Simulation summary

Task: estimate the optB86b-vdW result for L12 Ni3Fe in No. 221.
Answer: volume 10.8 Å³ per atom
In experiments on Ni3Fe (Pm-3m), the volume is 11.14 Å³/atom (diffraction).

Task: estimate the PBEsol+D3(BJ) result for LiCuS in F-43m (at 4 GPa).
Answer: volume 12.7 Å³ per atom

Task: estimate the PBEsol result for BaMn2As2 (barium manganese arsenide) in No. 139 (at p = 20 GPa).
Answer: volume 16.4 Å³ per atom

Q: What does PBEsol give for M'-yttrium tantalate in No. 13 (-2.25% isotropic strain within the (001) plane)?
A: The volume is 11.8 Å³ per atom.
When unstrained YTaO4 (P2/c) is measured, the volume is 12.25 Å³/atom (diffraction).

Q: What does PBEsol give for FePtPd2 in No. 225 (at p = 6 GPa)?
A: The volume is 13.9 Å³ per atom.

Q: What does LDA give for B19 TiPd in Pmma?
A: The volume is 14.7 Å³ per atom.
In the lab, TiPd (Pm-3m) shows a volume of 16.08 Å³/atom (diffraction).

Task: estimate the rev-vdW-DF2 result for InGa2P2As in No. 156.
Answer: volume 23.6 Å³ per atom

Task: estimate the BLYP result for fluorite silica.
Answer: volume 8.2 Å³ per atom
When SiO2 (P3121) is measured, the volume is 12.58 Å³/atom (diffraction).

Q: What does WC give for HfWC in No. 156?
A: The volume is 13.9 Å³ per atom.

Task: estimate the LDA result for GePbC2 in No. 156.
Answer: volume 14.3 Å³ per atom

Task: estimate the PBE+D3(BJ) result for Sn2PtSe6 in No. 164.
Answer: volume 23.4 Å³ per atom

Task: estimate the PET-OMat-S (machine-learned potential) result for Hf2TiC3 in No. 10 (-2.4% isotropic strain within the (001) plane).
Answer: volume 11.4 Å³ per atom

Task: estimate the PBE result for Ag2CuSn in No. 25 (+1% isotropic strain within the (010) plane).
Answer: volume 18.1 Å³ per atom

Task: estimate the PBE result for V3Al in Pm-3n (spins ferromagnetic).
Answer: volume 13.9 Å³ per atom

Q: What does r2SCAN+D3(BJ) give for W3ReS4Se4 in P3m1?
A: The volume is 19.1 Å³ per atom.

Q: What does PET-OMAD-S (machine-learned potential) give for Sn4SSeTe2 in No. 12?
A: The volume is 27.8 Å³ per atom.

Q: What does PBEsol give for PtCoO2 in R-3m (at 3 GPa)?
A: The volume is 10.0 Å³ per atom.

Q: What does PET-MAD-S 1.6 (machine-learned potential) give for HfZrO4 in P4/mmm?
A: The volume is 10.8 Å³ per atom.

Q: What does PBE give for Ge2Sb2Te5 in P-1 (P-1 order with 61% unlike pairs)?
A: The volume is 32.4 Å³ per atom.

Task: estimate the PET-MAD-S 1.6 (machine-learned potential) result for Li4GeCS6 in Cm.
Answer: volume 20.0 Å³ per atom

Q: What does MACE-MPA-0 (machine-learned potential) give for KLaHfBiO6 in No. 216?
A: The volume is 15.2 Å³ per atom.

Task: estimate the LDA result for NiCu in P-6m2.
Answer: volume 10.4 Å³ per atom

Task: estimate the PBEsol result for K3NaCrCl6 in No. 166.
Answer: volume 28.2 Å³ per atom

Task: estimate the PBEsol result for Ba2Bi in No. 139.
Answer: volume 43.5 Å³ per atom